Calculated properties

With DFT (LDA), we obtain for rocksalt LiH (remark: without LO-TO splitting) an ω_max(Γ) of 649 1/cm. When it is measured, the highest zone-centre phonon is 592 cm⁻¹ (zone-centre TO phonon). With DFT-PBEsol, we obtain for Pt2Ga3 in #164 a bulk modulus B0 of 153 GPa. Calculations on Rb4ClF3 in #221 with PET-OMAD-S (machine-learned potential) yield a G_VRH of 12.24 GPa, a VRH-averaged elastic modulus E of 31.35 GPa, an ω_max(Γ) of the simulation cell of 218.4 1/cm, a mixing enthalpy with respect to Fm-3m RbCl and Fm-3m RbF of 88.86 meV/atom, a polycrystalline Poisson's ratio ν (Hill average) of 0.280 and a polycrystalline P-wave velocity of 3.429 km s⁻¹. With DFT-PBEsol, we obtain for Ga2NAs in #115 an elastic stiffness coefficient c44 of 68.77 GPa, a polycrystalline Poisson's ratio ν (Hill average) of 0.300, a HV (empirical estimate) of 7.319 GPa, a polycrystalline P-wave velocity of 5.419 km s⁻¹, a transverse sound velocity vt of the polycrystalline aggregate of 2.896 km s⁻¹ and a Debye temperature ΘD from the average sound velocity of 379.0 K.